Computed values

formula	space group	case	theory	remark	result	measured
Ni₃Pt₃FeMn	P4̄m2	-	vdW-DF2	-	DOS within ~0.2 eV of EF 0.709 states/eV per atom; spin polarization around the Fermi energy -45.54 %; largest atomic spin magnetic moment 3.671 Bohr magnetons	-
Pb2HfNbO6	P4/mmm	+1.5% biaxial strain in the (001) plane	DFT-PBEsol	doubtful	strain energy 6.605 meV/atom	-
AlInN2	R3m	-1% biaxial strain in the (0001) plane	PET-OMAD-S (machine-learned potential)	-	volume per atom 12.7 A^3/atom	-
W₂CO	Cc	at 2 gigapascals	DFT-PBE	-	unit cell dimension a 5.748 Å; b-axis lattice constant 10.03 Å; lattice parameter c 5.907 Å; density 15.43 g/cm3; average nearest-neighbour interatomic distance 2.162 Å; shortest O nearest-neighbour distance 2.169 Å	-
HfCSe₄	C2/m	-	DFT-PBEsol	-	E_f -0.05 eV per atom	-
NiScSb	F4̄3m	same cell size and shape as HoNiSb	MACE-MPA-0 (machine-learned potential)	without LO-TO splitting	highest phonon wavenumber at q = 0 (without LO–TO splitting) 180 cm⁻¹	-
WSnO₅	Pm	+2.25% (010) biaxial strain	DFT-PBE	-	calculated bandgap 0.86 eV	-
Mo₃WSe₈	P6̄m2	uniaxially strained by +0.5% along [11̄00]	PET-MAD-S 1.6+D3(BJ) (machine-learned potential)	-	volume per atom 20.8 A^3/atom	-
Sn3SiGe4	P3m1	-	WC	-	DOS within ~0.2 eV of EF 0.185 states/eV per atom	-
Ti3CN2	P-3m1	-	PET-OMAD-S (machine-learned potential)	-	elastic constant C44 199.0 GPa; isotropic Poisson ratio (VRH) 0.228; longitudinal sound velocity vl (polycrystalline) 9.633 km s⁻¹; isotropic aggregate VS 5.719 km s⁻¹; ΘD (elastic) 891.3 K	-
LaZn₂SbO₆	R3̄	-	MACE-MPA-0 (machine-learned potential)	-	GH 45.68 GPa; Young's modulus E in the Hill approximation 122.4 GPa; elastic constant C11 222.7 GPa; elastic constant C12 104.9 GPa; elastic constant C13 83.08 GPa; elastic constant C33 170.7 GPa	-
Zn₂Cd₃Se₅	R3m	+1.5% (112̄0) biaxial strain	DFT-r2SCAN	-	hole eff. mass (directional harmonic avg.) 0.284 m_e; strain energy 3.158 meV/atom; average in-plane normal stress (+ tensile, − compressive) 1.403 GPa	-
CsNaGeH₆	F4̄3m	-	DFT-PBEsol	without LO-TO splitting	highest phonon wavenumber at q = 0 (without LO–TO splitting) 1690 cm⁻¹	-
Sn₃Co₇Ag₂	P3m1	-	DFT-PBEsol	-	E_f 0.15 eV per atom	-
SnKCsF₆	P3m1	-	DFT (LDA)	doubtful	hole eff. mass (directional harmonic avg.) 5.045 m_e	-
ZrHf₃S₈	P4̄m2	-	TPSS	doubtful: it includes the strain energy of another functional's geometry	E_f -1.36 eV per atom	-
Sn₂CdSrO₆	R3	-	MACE-MPA-0 (machine-learned potential)	-	bulk modulus 115 GPa	-
Sn₃HfO₈	I4̄2m	-	DFT (LDA)	-	hole eff. mass (directional harmonic avg.) 2.253 m_e	-
MnTiPb₂O₆	P4/mmm	-	MACE-MPA-0 (machine-learned potential)	-	GH 84.18 GPa; Young's modulus E in the Hill approximation 214.9 GPa; elastic constant C11 260.6 GPa; elastic constant C12 105.3 GPa; elastic constant C13 109.3 GPa; elastic constant C33 270.7 GPa	-
BaY2MnO5	Immm	-0.8% uniaxial strain along [100]	PET-OMat-S (machine-learned potential)	-	volume per atom 14.6 A^3/atom	-
CdGeN₂	P3m1	-	rSCAN	doubtful: it includes the strain energy of another functional's geometry	E_f 0.22 eV per atom	-
β-GaSe	P63/mmc	-	DFT (LDA)	-	calculated lowest direct bandgap 0.599 eV	smallest direct gap 1.97 eV (powder, diffuse reflectance)
GeTeSe4	Cmmm	-	rSCAN	-	DOS within ~0.2 eV of EF 0.535 states/eV per atom	-
ZnPTe₃	R3̄	-	rev-vdW-DF2	-	density 5.635 g/cm3; average nearest-neighbour interatomic distance 2.512 Å; unit cell dimension a 6.863 Å; lattice parameter c 20.77 Å; average distance from the Zn site to its 6 nearest neighbors 2.883 Å	-
Al₃Cu₂Co	Fmm2	-	DFT-PBEsol	-	E_f -0.11 eV per atom	-
WHfGe₂Si₂	C2	-	rSCAN	doubtful: it includes the strain energy of another functional's geometry	E_f -0.19 eV per atom	-
Mo₂V₂O₁₁	R3̄m	-	r2SCAN+D3(BJ)-ATM	doubtful: it includes the strain energy of another functional's geometry	E_f -2.16 eV per atom	-
Ba3Ti2SnO9	Pmm2	-	DFT-r2SCAN	-	calculated bandgap 2.68 eV	-
PdWSi	Pnma	-	DFT-PBE	-	DOS within ~0.4 eV of EF 0.522 states/eV per atom	-
ZnCdS₂	P4̄m2	uniaxially strained by +2% along [110]	Stillinger-Weber (force field)	-	strain energy 2.075 meV/atom; uniaxial normal stress (compression negative) 1.510 GPa	-
Co8GeSi3	Pm	-	DFT-PBEsol	-	magnetic moment 0.15 Bohr magnetons per atom	-
CuInO	Cmme	-	DFT-PBE	doubtful: it relaxed to a cell whose proportions differ from the given one's by over 8%	E_f -0.44 eV per atom	-